Crystal, Symmetry, System, Method, Remark, Result, observed
TaHfC₂, "R3̄m, no. 166", -, DFT-PBEsol, -, "near-Fermi-level density of states (DOS, window half-width ≈ 0.2 eV) 0.276 states/eV per atom; average electron speed at the Fermi level 7.480 10⁵ m/s; GH 221.3 GPa; Young's modulus (Voigt–Reuss–Hill average) 533.2 GPa; elastic stiffness c11 585.5 GPa; elastic stiffness c12 142.3 GPa", "TaHfC2 (alloy, Fm-3m): Young's modulus = 549 GPa (95.7% dense)"
ringwoodite (Mg₂SiO₄), -, +1.6% [001] uniaxial strain, DFT-PBEsol, -, CBM effective mass 0.38 m_e, -
K2PtBr4, P4/mmm, "+2% biaxial strain in the (001) plane, other dimensions held", LAK, -, CBM effective mass 0.70 m_e, -
rutile MgF2, P42/mnm, at 2 GPa, DFT-PBEsol, -, CBM effective mass 0.52 m_e, -
LiAg, P4/mmm, 3 + 3 superlattice, DFT-PBEsol, -, density 5.699 g/cm^3; mean NN distance 2.731 Å; cell parameter a 3.381 Å; unit cell dimension c 8.777 Å; mean separation ⟨d⟩ between lithium and its 12 closest neighbors 2.955 Å; mean separation ⟨d⟩ between silver and its 12 closest neighbors 2.890 Å, "LiAg (CsCl type, Pm-3m): density = 5.99 g/cm³"
Al, -, -, DFT-PBEsol, -, cell parameter a 4.018 Å; density 2.764 g/cm^3; mean NN distance 2.841 Å; mean separation ⟨d⟩ between aluminum and its 12 closest neighbors 2.841 Å, "a = 4.05 Å (298 K, 99.996% purity), density = 2.7 g/cm³ (cubic, 293 K)"
δ-TiH₂, "Fm3̄m, no. 225", -, MS2, -, "near-Fermi-level density of states (DOS, window half-width ≈ 0.2 eV) 0.539 states/eV per atom; average electron speed at the Fermi level 2.030 10⁵ m/s", -
L12 ScAl₃, "Pm3̄m, no. 221", at the lattice parameters of ScGa₃, DFT (r2SCAN), doubtful, electron-phonon coupling constant λ 0.197, -
ZnO, -, +1.2% biaxial strain parallel to (0001), DFT-PBEsol, -, elastic stiffness c33 193.6 GPa; elastic stiffness c44 37.57 GPa; strain energy Es 1.732 meV per atom; average in-plane stress (tensile positive) 2.541 GPa; νH 0.368; aggregate compressional wave velocity VP 5.838 km/s, "unstrained ZnO (P63mc): C33 = 210.9 GPa (single crystal); unstrained ZnO (hexagonal, P63mc): C44 = 42.5 GPa (single crystal, 293 K), Poisson's ratio = 0.358 (polycrystal, 293 K); unstrained ZnO (hexagonal, point group 6mm, P63mc): longitudinal speed of sound = 6400 m/s (single crystal, extensional mode)"
defect chalcopyrite CdAl₂S₄, -, -, DFT-PBEsol, doubtful, mean NN distance 2.299 Å; unit cell dimension c 10.14 Å, c = 10.3 Å (tetragonal)
cubic diamond (C), -, pressurized to 5 GPa, DFT-PBEsol, -, average lattice thermal conductivity at 300 K 2461 W/m·K; average κL at 300 K (isotopically pure) 3376 W/m·K, "C (diamond, Fd-3m) at ambient pressure: thermal conductivity = 19.5 W/(cm K) (300 K)"
RbLuS₂, "R3̄m, no. 166", -, DFT-PBEsol, -, volume 25.3 Å3/atom, "volume = 26.25 Å³/atom (293 K, diffraction)"
antifluorite Na₂Te, -, -, PBE+D3(BJ), -, CBM effective mass 0.22 m_e, -
SrAlGeH, "P3m1, no. 156", -, DFT-PBE, -, mh* (harmonic average over directions) 0.227 m_e, -
NiAs-type PtSb, "P6₃/mmc, no. 194", -, DFT-PBEsol, -, volume 20.6 Å3/atom, volume = 20.10 Å³/atom (diffraction)
Al₂AsSb, "P4̄m2, no. 115", -, PET-OMat-S (machine-learned potential), -, elastic stiffness c44 41.96 GPa; νH 0.260; HV (empirical estimate) 4.971 GPa; aggregate compressional wave velocity VP 5.108 km/s; transverse elastic wave velocity in the polycrystal 2.910 km/s; elastic Debye temperature θD 321.9 K, -
hcp Mg, -, +1.5% biaxial strain parallel to (101̄0), PBE+rVV10L, -, volume 23.0 Å3/atom, unstrained Mg (P63/mmc): volume = 23.24 Å³/atom (diffraction)
SrZn₂N₂, "P3̄m1, no. 164", -, DFT-PBEsol, -, density 6.175 g/cm^3; mean NN distance 2.220 Å; cell parameter a 3.513 Å; unit cell dimension c 6.199 Å; average of the 4 shortest interatomic distances from the N site 2.133 Å, -
alpha-Li₂O, -, -, DFT-PBE, -, volume 8.4 Å3/atom, volume = 8.19 Å³/atom (diffraction)
VTiSi₄, "F222, no. 22", -, DFT (r2SCAN), -, aggregate compressional wave velocity VP 8.853 km/s; transverse elastic wave velocity in the polycrystal 5.535 km/s; elastic Debye temperature θD 768.2 K, -
spinel MgAl₂S₄, -, -, DFT-PBEsol, -, minimum optical phonon frequency ω_min at the Γ point (imaginary modes negative) 128.7 1/cm; average lattice thermal conductivity at 300 K 10.79 W/m·K; average κL at 300 K (isotopically pure) 10.87 W/m·K, -
tetragonal GeO₂, -, +1.5% biaxial strain parallel to (100), DFT-PBEsol, -, unit cell dimension c 2.929 Å; density 6.056 g/cm^3; mean NN distance 1.901 Å; shortest O–neighbor distance in the first coordination shell 1.901 Å; first-shell O bond distance (max.) 1.919 Å; ε⊥ (normal to the (100) plane) -1.665 %, "unstrained GeO2 (argutite (tetragonal), P42/mnm): a = 4.395, c = 2.852 Å; unstrained GeO2 (tetragonal, P42/mnm): density = 6.24 g/cm³"
AgCl, "P6₃mc, no. 186", -, GFN1-xTB (tight binding), -, E − E_rocksalt -41.15 meV per atom, -
silver subfluoride (Ag2F), P-3m1, +1% uniaxial strain along [1-100], DFT-PBEsol, -, minimum optical phonon frequency ω_min at the Γ point (imaginary modes negative) 80.41 1/cm; electron-phonon coupling constant λ 0.279; electron mean free path λ (300 K) 16.30 nm, -
Ta₂MoN₃, "P6̄, no. 174", -, DFT (r2SCAN), -, "bulk resistivity × MFP, basal plane 12.42 10⁻¹⁶ Ω m²; ρ0λ along c 13.60 10⁻¹⁶ Ω m²; νH 0.301; aggregate compressional wave velocity VP 6.370 km/s; transverse elastic wave velocity in the polycrystal 3.396 km/s; elastic Debye temperature θD 504.7 K", -
Ti₂MoCN₂, "I4mm, no. 107", -, DFT-PBEsol, -, formation energy -1.12 eV atom⁻¹, -
Sn₂GeSi, "P4̄m2, no. 115", "(001) biaxial strain, ε∥ = +3.6%, ε⊥ = 0", DFT-PBEsol, -, strain energy Es 26.43 meV per atom; average in-plane stress (tensile positive) 3.929 GPa, -
rock salt ZrC, "Fm3̄m, no. 225", -, DFT (r2SCAN), -, "near-Fermi-level density of states (DOS, window half-width ≈ 0.2 eV) 0.133 states/eV per atom", -
WMo₂, "I4/mmm, no. 139", -, DFT-PBEsol, -, "near-Fermi-level density of states (DOS, window half-width ≈ 0.2 eV) 0.560 states/eV per atom; average electron speed at the Fermi level 7.257 10⁵ m/s; direction-averaged Drude plasma frequency 8.166 eV; basal-plane Drude plasma energy ħω_p 8.169 eV; Drude plasma energy ħω_p along the c axis 8.159 eV; product of resistivity and electron mean free path, averaged over directions 6.684 10⁻¹⁶ Ω m²", -
Ca₂PCl, "R3̄m, no. 166", -, DFT-PBEsol, -, formation energy -1.70 eV atom⁻¹, -
tetragonal MgH₂, -, -, GW (G0W0 from PBE), -, "calculated direct gap Eg,dir 6.719 eV", -
Ag2InGa, P4/mmm, -, PBE+SOC, doubtful, average electron speed at the Fermi level 11.10 10⁵ m/s, -